DFT results

When In2GaN3 (P-3m1, no. 164) is calculated with PET-OMAD-S (machine-learned potential), the bulk modulus is 181 GPa. When HgCN2 (P21/c) (+2.4% uniaxial strain along [001], other dimensions held) is calculated with rVV10, the lowest optical phonon at the zone centre (negative if imaginary) is 32.34 cm⁻¹. We ran DFT (PBEsol) on Pt4Pd3In (I4/mmm, no. 139) and found that its lowest optical phonon at the zone centre (negative if imaginary) is 73.63 cm⁻¹. When BaNi2Ga2 (I4/mmm, no. 139) is calculated with vdW-DF2, the formation energy is -0.3 eV per atom. We ran hybrid DFT (HSE06) on ScW5 (Cmmm, no. 65) and found that its volume is 16 Å³ per atom. When Y3SiC (Pm-3m, no. 221) is calculated with DFT (PBEsol), the bulk modulus is 91 GPa. We ran r2SCAN+rVV10 on Sr3Ti2SnO9 (P-3m1, no. 164) and found that its formation energy is -3.2 eV per atom. We ran BEEF-vdW on RbAgBr2 (R-3m, no. 166) and found that its calculated smallest direct gap is 2.486 eV. When MgScPdIn (F-43m, no. 216) is calculated with OFR2, the density of states within about 0.2 eV of the Fermi level is 0.507 states/eV per atom and the mean Fermi velocity is 6.018 10⁵ m/s. We ran DFT (PBEsol) on ScCo3B2 (P6/mmm, no. 191) (uniaxial [11-20] strain of +3%, laterally clamped) (remark: without LO-TO splitting) and found that its highest zone-center phonon is 657 cm⁻¹. When PdAuIn2 (P-3m1) is calculated with DFT (r2SCAN), the lowest optical phonon at the zone centre (negative if imaginary) is 88.55 cm⁻¹. We ran DFT (r2SCAN) on KCuSe (Cmcm) (on the lattice of KCuS) (remark: without LO-TO splitting) and found that its highest zone-center phonon is 338 cm⁻¹. When Hf2PtS2Se4 (P3m1) is calculated with GAM, the electron effective mass is 0.59 electron masses. When RuAl2 (P4/mmm, no. 123) is calculated with hybrid DFT (HSE06), the volume is 16 Å³ per atom. We ran PET-OMAD-S (machine-learned potential) on CaAl2C2 (P-3m1, no. 164) and found that its shear modulus (Hill average) is 105.9 GPa, its Young's modulus (Hill average) is 247.5 GPa, its elastic constant C11 is 283.0 GPa, its elastic constant C12 is 65.60 GPa, its elastic constant C13 is 48.41 GPa and its elastic constant C33 is 236.9 GPa. As measured, GeO2 (rutile-type, P42/mnm) has a highest zone-centre phonon of 873 cm⁻¹ (300 K, micro-Raman spectroscopy). When β-cristobalite-type GeO2 (I-42d, no. 122) is calculated with DFT (PBEsol) (remark: without LO-TO splitting), the highest zone-center phonon is 908 cm⁻¹.